DFT results

Compound  Symmetry  Case  Functional  Result  expt.
Au  -  -  LAK  volume 19 Å³/atom  volume = 16.88 Å³/atom (293 K, diffraction)
GeSi2O6  #21  +2.4% equibiaxial strain in (100)  PBEsol  calculated smallest direct gap 4.339 eV  -